crystal, space group, system, functional, remark, V/N [Å3/atom], experimental value
Mn2GeSe4, No. 121, [001] axis strained uniaxially by -1.6%, MACE-MPA-0 (machine-learned potential), -, 26, unstrained Mn2GeSe4 (Pnma): volume 23.35 Å³/atom (diffraction)
Y3Co7Pt2, No. 166, -, DFT-PBEsol, -, 15, -
Ni2CuIn, No. 225, -, hybrid DFT (HSE06), -, 13, -
W2MoSiC4, No. 156, "ordering with P3m1 symmetry, 10% of pairs unlike", PET-MAD-S 1.6 (machine-learned potential), -, 12, -
C4H8N10O8, No. 2, -, DFT (LDA), -, 9, "volume 9.79 Å³/atom (296 K, diffraction)"
NiCu9, No. 8, [001] axis strained uniaxially by -1%, DFT (r2SCAN), -, 11, -
Mg3TiRh4, No. 123, [001] axis strained uniaxially by +2.4%, DFT-PBEsol, -, 15, -
Na2Zn2BiAs, P-4m2, -, optB88-vdW, -, 24, -
Ni9ZnSn2, No. 123, -, DFT (r2SCAN), -, 12, -
La2NiPtO6, P21/c, spins alternating (001) planes, DFT-PBEsol, -, 12, -
NiMn2NbO6, No. 1, -, DFT-PBEsol, -, 10, -
Mn4FeAl5, P4/mmm, -, DFT-PBEsol, -, 12, -
TiNi2Si3, No. 139, -, DFT-PBEsol, -, 13, -
L12 MnPt3, Pm-3m, spins parallel, BEEF-vdW, -, 15, MnPt3 (Pm-3m): volume 14.80 Å³/atom (diffraction)
Pt4MgGa5, No. 8, -, hybrid DFT (HSE06), -, 17, -
indium monoantimonide-I, -, (110) in-plane biaxial strain of -0.8%, PET-MAD-S 1.6 (machine-learned potential), -, 35, unstrained InSb (F-43m): volume 33.98 Å³/atom (diffraction)
TiNb2WSe8, No. 25, -, BEEF-vdW, -, 24, -
Hg7Se5Te2, R3m, -, DFT-PBEsol, -, 31, -
Sn2ZnO2Cl2, No. 12, -, r2SCAN+rVV10, -, 19, -
Magnéli phase Ti9O17, -, (010) in-plane biaxial strain of +2%, DFT (r2SCAN), -, 11, unstrained Ti9O17 (P-1): volume 10.45 Å³/atom (diffraction)
PdNiSn2, P4mm, +4.5% biaxial strain in the (001) plane, DFT (r2SCAN), -, 19, -
Zr3TiSb4, No. 156, -, MACE-MPA-0 (machine-learned potential), -, 24, -
C3H12GaN, No. 160, -, rev-vdW-DF2, -, 9, "volume 9.78 Å³/atom (150 K, diffraction)"
NiTiO3 (nickel titanium trioxide), No. 146, -, rigid-ion Morse (force field), -, 10, NiTiO3 (R-3): volume 10.11 Å³/atom (diffraction)
HfRh5, No. 65, (001) in-plane biaxial strain of -1%, HSE12s, -, 14, -
Pt2Si (diplatinum silicide), No. 139, -, MACE-MPA-0 (machine-learned potential), doubtful, 16, volume 15.49 Å³/atom (diffraction)
Fe5Pb, No. 164, without spin polarization, mBEEF, -, 12, -
MoO3 (molybdic anhydride), No. 191, -, DFT (r2SCAN), -, 11, MoO3 (Pnma): volume 12.69 Å³/atom (diffraction)
NaSO4, No. 2, -, DFT (r2SCAN), -, 13, "volume 12.66 Å³/atom (150 K, diffraction)"
Hf3Ge2, No. 127, (001) in-plane biaxial strain of -1.2%, SG4, -, 18, -
C20H20AsF6O4S12, No. 2, pressure: 4 GPa, HSE06+D3(BJ), -, 10, "C20H20AsF6O4S12 (P-1) at ambient pressure: volume 12.47 Å³/atom (293 K, diffraction)"
AgAlSe2O8, No. 12, pressure: 2 GPa, SevenNet-0+D3(BJ) (machine-learned potential), -, 12, -